## monoclinic C3H5AuClN (P2_1/m, no. 11)
revPBE0 results
theoretical E_g (direct): 5.801 eV

## tetragonal BeCdSnO4 (P-42c, no. 112)
MACE-MPA-0 (machine-learned potential) results
heat of formation: -1.79 eV/atom

## B1 cadmium selenide
MS2 results
density of states within about 0.2 eV of the Fermi energy: 0.234 states/eV per atom
mean Fermi speed: 3.456 10⁵ m/s

## tetragonal silver indium selenide (P4/mmm, no. 123)
DFT (PBEsol) results
V/N: 21.7 Å³/atom
experiment: AgInSe2 (I-42d): volume 27.00 Å³/atom (diffraction)

## monoclinic CaGa4O7 (C2/c, no. 15), +1.5% uniaxial strain along [010]
EV93 results
theoretical electronic band gap: 3.12 eV

## rhombohedral Nb2CuAl3 (R-3m, no. 166)
DFT (PBEsol) results
G_Hill: 120.4 GPa
isotropic Young's modulus in the Voigt–Reuss–Hill (VRH) scheme: 289.2 GPa
elastic stiffness coefficient c11: 315.6 GPa
elastic stiffness coefficient c12: 70.31 GPa
elastic stiffness coefficient c13: 85.19 GPa
elastic stiffness coefficient c33: 341.3 GPa

## monoclinic C6H9N3S2 (P2_1, no. 4), +2.4% biaxial strain in the (001) plane
HSE06+D3(BJ) results
theoretical electronic band gap: 2.99 eV

## rhombohedral Ge2S3H2 (R-3, no. 148)
r2SCAN+D3(BJ) results
V/N: 20.3 Å³/atom